DFT results

- B2 AlPt: DFT-PBEsol density of states N(E) averaged over approximately EF ± 0.4 eV 0.336 states/eV per atom
- ordered Mg₄AuCu₂Al₀.₅Ga₀.₅ in P2/m: DFT-r2SCAN density of states N(E) averaged over approximately EF ± 0.4 eV 0.275 states/eV per atom
- GaRh₄La₂As₃ in C222, Ni-on-Rh substitution (Ni_Rh) (site 2 of 3), substitution level 1/12: HISS density of states N(E) averaged over approximately EF ± 0.4 eV 0.401 states/eV per atom
- PdTa₂Se₆ in C2/m, P-on-Se substitution (P_Se) (site 2 of 3), substitution level 1/18: HISS density of states N(E) averaged over approximately EF ± 0.4 eV 0.144 states/eV per atom
- Al₆Cu₂CoRu in P3m1, neutral Al vacancy defect (Vac_Al) (site 4 of 6), supercell size: 40 atoms: DFT-HSE06 density of states N(E) averaged over approximately EF ± 0.4 eV 0.299 states/eV per atom
- Nb3Ir in Pm-3n, Ga substituting for Ir, 25% Ga: MS-B86bl density of states N(E) averaged over approximately EF ± 0.4 eV 0.857 states/eV per atom
- Ni₅Co₄Fe₃ in P2/m: DFT-PBEsol density of states N(E) averaged over approximately EF ± 0.4 eV 0.892 states/eV per atom, spin polarization ratio near the Fermi energy -42.10 %, highest spin moment of any atom 2.723 Bohr magnetons
- WGe₂ in I4/mmm, Pd-on-W substitution (Pd_W), substitution level 1/9: BLYP density of states N(E) averaged over approximately EF ± 0.4 eV 0.280 states/eV per atom
- Pd₄PtSe₈ in R-3m, neutral Pt vacancy defect (Vac_Pt), supercell size: 52 atoms: r2SCAN+SOC (remark: doubtful) density of states N(E) averaged over approximately EF ± 0.4 eV 0.375 states/eV per atom
- Ga₃NbZr₄ in I4/mcm: r2SCAN+SOC density of states N(E) averaged over approximately EF ± 0.4 eV 0.911 states/eV per atom
- Zn₇CuBa₂ in P-4m2, Ga-on-Zn substitution (Ga_Zn) (site 2 of 5), with 7.14% gallium: DFT-HSE06 density of states N(E) averaged over approximately EF ± 0.4 eV 0.480 states/eV per atom
- Cu3Au-type Ir₃Nb, Mg-on-Ir substitution (Mg_Ir), substitution level 1/24: DFT-HSE06 density of states N(E) averaged over approximately EF ± 0.4 eV 0.278 states/eV per atom
- GaIn₂Te₂Se in I4mm, neutral Te-on-Ga antisite defect (Te_Ga), supercell size: 30 atoms: DFT-PBEsol density of states N(E) averaged over approximately EF ± 0.4 eV 0.415 states/eV per atom
- ordered CaHf₀.₅Zr₀.₅Sb₂ in P2/m, neutral Hf-on-Zr antisite defect (Hf_Zr), supercell size: 32 atoms: SCAN+rVV10 density of states N(E) averaged over approximately EF ± 0.4 eV 0.228 states/eV per atom
- CrB-type NiB, Ga-on-Ni substitution (Ga_Ni), substitution level 1/12: DFT-HSE06 density of states N(E) averaged over approximately EF ± 0.4 eV 0.239 states/eV per atom
- CoMnGe in P6₃/mmc: DFT-PBEsol density of states N(E) averaged over approximately EF ± 0.4 eV 0.789 states/eV per atom, spin polarization ratio near the Fermi energy -11.47 %, highest spin moment of any atom 2.487 Bohr magnetons [experiment: ordered moment 2.4 μB (hexagonal Ni2In-type, for Mn, NMR)]
- Sn₂Cu₃Ni₃ in Pmmm: SOGGA density of states N(E) averaged over approximately EF ± 0.4 eV 0.523 states/eV per atom
- Ir₅MnV₄ in P4/mmm: PBEsol+SOC density of states N(E) averaged over approximately EF ± 0.4 eV 1.073 states/eV per atom, largest orbital moment magnitude on any atom 0.029 Bohr magnetons
- ZrPd3 in I4/mmm, neutral Pd vacancy (site 2 of 2), 32-atom cell: DFT (LDA) density of states N(E) averaged over approximately EF ± 0.4 eV 0.484 states/eV per atom
- Ta4V4Pd in Cm: HSE03 density of states N(E) averaged over approximately EF ± 0.4 eV 0.764 states/eV per atom
- TiS in P63/mmc, Sb substituting for Ti, 1 in 18: DFT-r2SCAN density of states N(E) averaged over approximately EF ± 0.4 eV 0.620 states/eV per atom
- Ga₃Pd₂Ca in P6/mmm, Al-on-Ga substitution (Al_Ga), substitution level 1/18: HSE03 density of states N(E) averaged over approximately EF ± 0.4 eV 0.368 states/eV per atom
- Sn₂Ir in Fm-3m, Co-on-Ir substitution (Co_Ir), substitution level 1/8: DFT-r2SCAN density of states N(E) averaged over approximately EF ± 0.4 eV 0.430 states/eV per atom
- NbHf₄TiC₆ in P3m1, neutral interstitial C (Cᵢ), supercell size: 48 atoms: TASK density of states N(E) averaged over approximately EF ± 0.4 eV 0.179 states/eV per atom
- Mo₃TiS₅Se₃ in Cm, Sb-on-Mo substitution (Sb_Mo) (site 3 of 3), substitution level 1/6: vdW-DF3-opt2 density of states N(E) averaged over approximately EF ± 0.4 eV 0.324 states/eV per atom
- PdV₇ in I4/mmm, Ni-on-Pd substitution (Ni_Pd), substitution level 1/4: DFT-PBEsol density of states N(E) averaged over approximately EF ± 0.4 eV 1.059 states/eV per atom
- parkerite-type Bi₂Rh₃Se₂, Cl-on-Se substitution (Cl_Se), substitution level 1/8: DFT-HSE06 density of states N(E) averaged over approximately EF ± 0.4 eV 0.270 states/eV per atom
- Pd₃Pt₃GeSi₂ in P3, neutral Ge-on-Pt antisite defect (Ge_Pt), supercell size: 27 atoms: DFT-PBEsol density of states N(E) averaged over approximately EF ± 0.4 eV 0.252 states/eV per atom
- BaAuAl6 in P4/mmm, neutral Ba-on-Al antisite (5-fold site), 32-atom cell: DFT-r2SCAN density of states N(E) averaged over approximately EF ± 0.4 eV 0.304 states/eV per atom
- L12 PtFe₃ in Pm-3m, Mn-on-Fe substitution (Mn_Fe), substitution level 1/24: HISS (remark: doubtful: the cell isn't fully relaxed) density of states N(E) averaged over approximately EF ± 0.4 eV 0.311 states/eV per atom, spin polarization ratio near the Fermi energy -39.09 %, net μ_spin per cell 80.13 Bohr magnetons, highest spin moment of any atom 4.302 Bohr magnetons
- La2Pt3InGe4 in P-4m2, neutral Ge vacancy (site 3 of 3), 30-atom cell: DFT-r2SCAN density of states N(E) averaged over approximately EF ± 0.4 eV 0.381 states/eV per atom
- Co₃Ru₃Ta₂ in P4mm, neutral Co vacancy defect (Vac_Co) (next to 6 Co, 2 Ru and 4 Ta), supercell size: 32 atoms: HSE12 density of states N(E) averaged over approximately EF ± 0.4 eV 0.540 states/eV per atom